{"formula": "Ba3ZrPbSnO9", "sg": "Amm2", "xc": "SevenNet-l3i5 (machine-learned potential)", "frequency of the lowest Γ-point optical mode (negative values denote imaginary frequencies) [cm^-1]": 67.32}
{"formula": "Al3As2Sb", "sg": "#156", "xc": "GGA-PBE", "mean atomic volume [Å³ per atom]": 25.7}
{"formula": "SrMg2", "sg": "P63/mmc", "xc": "GGA-PBE", "electronic DOS in a window of about ±0.4 eV centered on the Fermi energy [states/eV per atom]": 0.711}
{"formula": "W2TeO9", "sg": "Cmmm", "xc": "GGA-PBEsol", "calculated minimum direct band gap [eV]": 1.297}
{"formula": "B2 CoFe", "sg": "#221", "xc": "r2SCAN+rVV10", "mean atomic volume [Å³ per atom]": 11.3, "observed": "volume 11.66 Å³/atom (diffraction)"}
{"formula": "rutile-type TaO2", "case": "at 9 GPa", "xc": "GGA-PBEsol", "volume strain ε_V [%]": -3.017}
{"formula": "BeSc2P2S", "sg": "P-6m2", "xc": "PET-MAD-S 1.6+D3(BJ) (machine-learned potential)", "formation energy per atom [eV atom⁻¹]": -1.14}
{"formula": "zinc blende HgSe", "sg": "#216", "xc": "GGA-PBEsol", "mean atomic volume [Å³ per atom]": 29.0, "observed": "volume 28.07 Å³/atom (diffraction)"}
{"formula": "Sc3AlB2N6", "sg": "#8", "case": "on the lattice of Ga3AlB2N6", "xc": "rev-vdW-DF2", "calculated minimum direct band gap [eV]": 1.570}
{"formula": "SnGeSe2", "sg": "#26", "xc": "HSE06@PBE", "calculated minimum direct band gap [eV]": 1.199}
{"formula": "SnGeSiN4", "sg": "#11", "case": "-1% biaxial strain in the (001) plane", "xc": "DFT-LDA", "calculated bandgap [eV]": 1.93}
{"formula": "rock salt SnTe", "sg": "#225", "case": "+2% biaxial strain in the (001) plane, other dimensions held", "xc": "GGA-PBEsol", "average nearest-neighbor distance [Å]": 3.145, "minimum first-shell distance around Sn [Å]": 3.145, "maximum distance from Sn to its first-shell neighbors [Å]": 3.208}
{"formula": "Si", "sg": "#206", "case": "+1% biaxial strain in the (001) plane", "xc": "SCC-DFTB (tight binding)", "mean atomic volume [Å³ per atom]": 18.8, "observed": "unstrained Si (Ia-3): volume 18.26 Å³/atom (diffraction)"}
{"formula": "AgInSn", "sg": "#8", "case": "on the lattice of CuInSn", "xc": "DFT-LDA", "electronic DOS in a window of about ±0.2 eV centered on the Fermi energy [states/eV per atom]": 0.314, "average Fermi velocity [10⁵ m/s]": 11.65}
{"formula": "SnSi3CGe3", "sg": "#8", "case": "-1.5% biaxial strain in the (001) plane", "xc": "GFN1-xTB (tight binding)", "mean atomic volume [Å³ per atom]": 20.2}
{"formula": "CsNaOs4O12", "sg": "#119", "xc": "GGA-PBEsol", "mean atomic volume [Å³ per atom]": 14.3}
{"formula": "V2Co3Cu3", "sg": "#12", "case": "-1.5% uniaxial strain along [001]", "xc": "GGA-PBE", "calculated bandgap [eV]": 0.00}
{"formula": "LaNi2P2", "sg": "#139", "case": "+2% uniaxial strain along [110], other dimensions held", "xc": "GGA-PBE", "average nearest-neighbor distance [Å]": 2.480, "minimum first-shell distance around La [Å]": 3.108, "maximum distance from La to its first-shell neighbors [Å]": 3.160}
{"formula": "Nb3Mo3CoAg", "sg": "#146", "case": "-0.75% biaxial strain in the (0001) plane", "xc": "MACE-MPA-0 (machine-learned potential)", "strain energy E_s [meV/atom]": 1.352, "⟨σ_∥⟩ (tension positive) [GPa]": -1.780}
{"formula": "cubic Laves phase LaAl2", "xc": "GGA-PBEsol", "formation energy per atom [eV atom⁻¹]": -0.51, "observed": "formation enthalpy -36 kcal/mol (298 K)"}
{"formula": "NbW2", "sg": "#139", "case": "+0.8% biaxial strain in the (001) plane", "xc": "GGA-PBE", "mean atomic volume [Å³ per atom]": 16.9}
{"formula": "WSTe", "sg": "#6", "xc": "GW (G₀W₀@PBE)", "calculated minimum direct band gap [eV]": 1.184}
{"formula": "Li2NiTiS4", "sg": "#10", "case": "+2% uniaxial strain along [001]", "xc": "GGA-PBEsol", "mean atomic volume [Å³ per atom]": 15.3}
{"formula": "cubic perovskite BaMoO3", "sg": "#221", "case": "+1% biaxial strain in the (110) plane", "xc": "GGA-PBEsol", "density [g/cm3]": 7.159, "average nearest-neighbor distance [Å]": 2.171, "minimum first-shell distance around Mo [Å]": 2.007, "maximum distance from Mo to its first-shell neighbors [Å]": 2.026, "lattice strain perpendicular to the (110) planes [%]": -0.898, "observed": "unstrained BaMoO3 (perovskite type, Pm-3m): density 7.079 g/cm³ (X-ray cell volume)"}
{"formula": "MgZrHg6", "sg": "#187", "xc": "BLYP", "electronic DOS in a window of about ±0.2 eV centered on the Fermi energy [states/eV per atom]": 0.521}
{"formula": "sapphire (Al2O3)", "xc": "HSE06@PBE", "calculated bandgap [eV]": 7.69, "observed": "band gap 8.7 eV (α, single crystal)"}
{"formula": "Li2TaNbO6", "sg": "#5", "case": "-1% biaxial strain in the (100) plane", "xc": "GGA-PBEsol", "maximum distance from Ta to its first-shell neighbors [Å]": 2.020, "lattice strain perpendicular to the (100) planes [%]": 0.121}
{"formula": "Rb6AuCuO2", "sg": "P-6m2", "case": "+3.6% biaxial strain in the (0001) plane", "xc": "PBE0", "calculated minimum direct band gap [eV]": 2.672}
{"formula": "BaMn4O8", "sg": "R-3m", "xc": "MS2", "electronic DOS in a window of about ±0.4 eV centered on the Fermi energy [states/eV per atom]": 0.182, "spin polarization near the Fermi level [%]": -100, "largest on-site spin moment [μ_B]": 2.286}
{"formula": "Hg2PbP2", "sg": "#63", "xc": "LAK", "remark": "doubtful", "electronic DOS in a window of about ±0.2 eV centered on the Fermi energy [states/eV per atom]": 0.266}
{"formula": "AuSbS2", "sg": "#166", "xc": "GGA-PBE", "lattice parameter a [Å]": 3.978, "unit cell dimension c [Å]": 18.34, "density [g/cm3]": 7.589, "average nearest-neighbor distance [Å]": 2.741}
{"formula": "Al4TeSeS2", "sg": "#156", "xc": "HSE06 hybrid DFT", "calculated minimum direct band gap [eV]": 1.934}